Calculated properties

Pt2SSeTe2 [P3m1], (11-20) slab, 7.8 Å thick film by PBEsol → surface energy 1.0 J/m²
SnSi2O6 [C2] by rigid-ion Morse (force field) → volume 15 Å³ per atom
chromium oxybromide, two-dimensional (2D) nanosheet by LDA → largest spin moment on one atom 2.770 μB
Co2PdNi [Pmmm], (110) surface, 6.2 Å film by PBE → density of states within about 0.2 eV of the Fermi level 1.164 states/eV per atom, spin polarisation near the Fermi level -74.21 %, largest spin moment on one atom 1.867 μB
ZrS2 [P21/c], (001) surface, 6.2 Å film by PET-MAD-S 1.6+D3(BJ) (machine-learned potential) → surface energy 0.8 J/m²
Hf2SnS3Se3, two-dimensional (2D) nanosheet by PBEsol → mean distance to the nearest neighbour 2.578 Å, height between the outermost atoms 3.275 Å, lattice constant a 3.675 Å, mean distance from Sn to its 6 nearest neighbours 2.601 Å, mean distance from Hf to its 6 nearest neighbours 2.622 Å
zinc-blende GaN [F-43m] by r²SCAN → volume 11 Å³ per atom [experiment: GaN (P63mc): volume 11.52 Å³/atom (diffraction)]
MgLaGa [P31m], neutral vacant La site, supercell size: 27 atoms by rev-vdW-DF2 → density of states within about 0.4 eV of the Fermi level 0.543 states/eV per atom
SnHfGe2 [R3m], (11-20) slab, 13.0 Å thick film by r²SCAN (remark: doubtful: the cells may differ in a second way, such as a distortion that only some of them made, so their differences needn't come from the stated change) → work function 4.6 eV
3R-MoSSe, two-dimensional (2D) nanosheet, 2 ML by LDA (remark: doubtful) → ionization potential 6.0 eV
Ga4As3Sb [Amm2], neutral H interstitial, 32-atom cell, from the pure elements by optB88-vdW (remark: doubtful: it includes the strain energy of another functional's geometry) → defect formation energy 1.5 eV
SnSi4C5 [R3m], B-on-C substitution (site 4 of 5), substituted fraction x = 1/15 by PBEsol → substitution energy 1.6 eV
beta-aluminum trifluoride, neutral vacant F site (site 1 of 4), supercell size: 24 atoms by PBEsol → mean outward shift of the defect site's first shell of neighbours -0.036 Å, largest shift of a host atom 0.128 Å
In2BPAs2 [I-4m2], Zn-on-B substitution, substituted fraction x = 1/5 by SevenNet-l3i5 (machine-learned potential) → substitution energy -1.9 eV
Nb2CSn MAX phase, neutral vacant Sn site, supercell size: 32 atoms by PBEsol → mean outward shift of the defect site's first shell of neighbours -0.009 Å, largest shift of a host atom 0.075 Å
Zr2TiSnN4Cl4 [Fmm2], Ta-on-Zr substitution, substituted fraction x = 1/6 by r2SCAN+D3(BJ) (remark: doubtful: it includes the strain energy of another functional's geometry) → substitution energy 1.6 eV
Sc3InN4 [R-3m] by PET-MAD-S 1.6 (machine-learned potential) → energy of formation -1.6 eV per atom
W2MoGeSi5 [Cm], (010) slab, 9.1 Å thick film by PBEsol → work function 4.4 eV
TaNbAsP [Imm2], (010) slab, 5.1 Å thick film by LDA (remark: doubtful: the cell's symmetry or starting geometry may have kept it from a lower structure) → density of states within about 0.2 eV of the Fermi level 0.902 states/eV per atom
GeSiN2O [P21], (100) surface, 4.8 Å film by PET-OMat-S (machine-learned potential) → surface energy 1.6 J/m²
3R-tungsten disulphide [R3m], two-dimensional (2D) nanosheet, 2 ML by r2SCAN+rVV10 → hole mass (harmonic mean over directions) 0.989 m_e
r-boron nitride, two-dimensional (2D) nanosheet, 2 ML by rev-vdW-DF2 → mean distance to the nearest neighbour 1.451 Å, height between the outermost atoms 3.286 Å, mean spacing of the layers 3.285 Å
VGe2As [R3m], sheet, 3 layers by rev-vdW-DF2 → work function 4.7 eV
YTeF [P4/nmm], (100) slab, 8.1 Å thick film by PBE → mean distance to the nearest neighbour 2.554 Å, distance between the film's outermost nuclei 7.806 Å, shortest distance between two atoms 2.210 Å